crystal; symmetry; case; theory; remark; result; measured
WNbCSi; No. 25; -; PBEsol; -; "unit cell dimension a 2.844 Å; cell parameter along the b axis 2.864 Å; unit cell dimension c 6.578 Å"; -
MgCdAsCl; P3m1; (11-20) surface, 6.6 Å film; PBEsol+D3; doubtful: it includes the strain energy of another functional's geometry; specific surface energy 0.4 J/m²; -
epsilon-indium monoselenide; -; 2D sheet, 2L; optB88-vdW; -; computed electronic band gap 0.9 eV; InSe (P-6m2): optical gap 1.9 eV (film, 2 layers, 300 K, photoluminescence)
Sr2ZrTiO6; I4/m; neutral Zr-on-Sr antisite, 40-atom cell; r2SCAN; -; "net spin magnetic moment per cell 2 Bohr magnetons; largest local magnetic moment (spin contribution) 0.518 Bohr magnetons"; -
RuFeBi2O6; No. 146; -; SevenNet-0 (machine-learned potential); -; volume 13 Å^3/atom; -
tungsten mononitride; No. 194; In_W defect (site 2 of 2), 1/16 substitution; r2SCAN; doubtful: it includes the strain energy of another functional's geometry; substitution energy E_sub 2.0 eV; -
NbTaO4; No. 47; -; PBEsol; -; enthalpy of formation -2.7 eV atom⁻¹; -
CoB; Pnma; (001) surface, 7.8 Å film; PBE; doubtful: it includes the strain energy of another functional's geometry; specific surface energy 3.1 J/m²; -
Ge2NPO; No. 9; (010) surface plane, 6.2 Å thick film; AM05; doubtful: it includes the strain energy of another functional's geometry; specific surface energy 0.7 J/m²; -
Al2NP; No. 156; (11-20) surface plane, 5.2 Å thick film; PBE; -; EA 4.0 eV; -
Fe3Co3NiPd2; P31m; -; PBEsol; -; "ρ 9.636 g cm⁻³; average nearest-neighbor distance ⟨dNN⟩ 2.490 Å; unit cell dimension a 4.435 Å; unit cell dimension c 6.229 Å; mean nearest-neighbour (NN) distance of palladium for a coordination number of 12 2.579 Å; mean nearest-neighbour (NN) distance of nickel for a coordination number of 12 2.568 Å"; -
Ga2In2Se3Te; No. 156; P_Se defect (site 3 of 3), 8.33% P doping; PBE+D3(BJ); doubtful; "net spin magnetic moment per cell 0.170 Bohr magnetons; largest local magnetic moment (spin contribution) 0.026 Bohr magnetons"; -
Bi3SbTe6; Cm; sheet, 1 layer; HSE03; -; EA 4.3 eV; -
gamma-alane; -; (100) surface plane, 8.1 Å thick film; PBE; doubtful: it includes the strain energy of another functional's geometry; specific surface energy 0.6 J/m²; -
GeSb2STe3; No. 160; -; LDA; -; "VRH shear modulus G 28.86 GPa; E_Hill 71.76 GPa; elastic stiffness c11 94.36 GPa; elastic stiffness c12 26.66 GPa; elastic stiffness c13 31.25 GPa; elastic stiffness c33 59.77 GPa"; -
selenium; No. 152; neutral V_Se defect, relative to the pure elements, supercell of 27 atoms; PBEsol; -; formation energy E_f 1.2 eV; -
TaWMo2Se8; P3m1; neutral Se vacancy (site 8 of 8), 36-atom cell; PBE+D3(BJ); -; "average outward movement of the atoms coordinating the defect site 0.003 Å; maximum host-atom displacement Δr_max 0.068 Å"; -
In4AlSb5; Cm; Pb substituting for In (site 1 of 4), 1 in 12; MACE-MPA-0 (machine-learned potential); -; substitution energy E_sub 0.6 eV; -
Ti2ZrHfO8; No. 44; (100) surface plane, 10.1 Å thick film; SCAN; -; computed min. direct gap 2.030 eV; -
SnBaS2; -; (010) thin film, thickness of about 12 Å, with substitution of the outermost Ba by Ca; HSE06@PBE; -; IP 4.7 eV; -
MgCdSe2; I-42d; (110) surface, 8.5 Å film; PBEsol; -; "average nearest-neighbor distance ⟨dNN⟩ 2.545 Å; separation of the film's two opposite outermost atomic planes 6.851 Å; shortest interatomic distance 2.511 Å"; -
Na3As-type sodium phosphide; -; (0001) surface plane, 13.3 Å thick film; PBE+D3(BJ); -; EA 2.2 eV; -
Bi8Rb3K; No. 115; -; r2SCAN+D3(BJ); doubtful: it includes the strain energy of another functional's geometry; enthalpy of formation -0.4 eV atom⁻¹; -
ScGaN2; No. 160; (11-20) surface plane, 9.9 Å thick film; HSE06; -; computed electronic band gap 2.7 eV; -
CrVBr6; -; 2D sheet; PBEsol; -; enthalpy of formation -1.0 eV atom⁻¹; -
NiAl; -; (11-20) film, about 8 Å thick ({110} on the underlying cubic axes), with Ga for the outermost Al; rev-vdW-DF2; -; electron work function 4.7 eV; -
MoWGeSi3; No. 38; -; PBEsol; -; "VRH shear modulus G 184.1 GPa; E_Hill 430.0 GPa"; -
alpha-V2O5; Pmmn; (010) surface, 5.8 Å film; HSE06; -; computed min. direct gap 3.292 eV; bulk V2O5 (Pmmn): smallest direct gap 2.3 eV (powder, diffuse reflectance)
CuRuBC; No. 38; (010) surface plane, 5.3 Å thick film; rev-vdW-DF2; doubtful: it includes the strain energy of another functional's geometry; specific surface energy 2.0 J/m²; -
ZnAuLa2; No. 123; (110) surface plane, 5.4 Å thick film; PBE; -; electron work function 2.8 eV; -
zincblende SiGe; -; -; PET-MAD-S 1.6 (machine-learned potential); -; volume 21 Å^3/atom; -
NbZrTiHfO8; No. 3; -; r2SCAN; -; computed electronic band gap 0.0 eV; -